Calculated properties

omega-phase titanium (at a pressure of 3 GPa) was studied in MEAM (force field), where its atomic volume equals 17.3 Å³/atom. As measured, Ti (P63/mmc) at ambient pressure has a volume of 17.66 Å³/atom (diffraction).
cubic PtHfSi (F$\bar{4}$3m) (ε$_{biax}$ = -1.2% in the (001) plane) was studied in AM05+SOC, where its atomic volume equals 18.0 Å³/atom. In the lab, unstrained PtHfSi (Pnma) shows a volume of 15.91 Å³/atom (diffraction).
Within LDA, rhombohedral NbNaN$_2$ (R$\bar{3}$m) is found to have an atomic volume of 11.5 Å³/atom.
zincblende cadmium(II) telluride (F$\bar{4}$3m) (ε$_{biax}$ = +2.4% in the (001) plane) was studied in r2SCAN, where its atomic volume equals 35.5 Å³/atom. Measurements on unstrained CdTe (F-43m) find a volume of 34.01 Å³/atom (diffraction).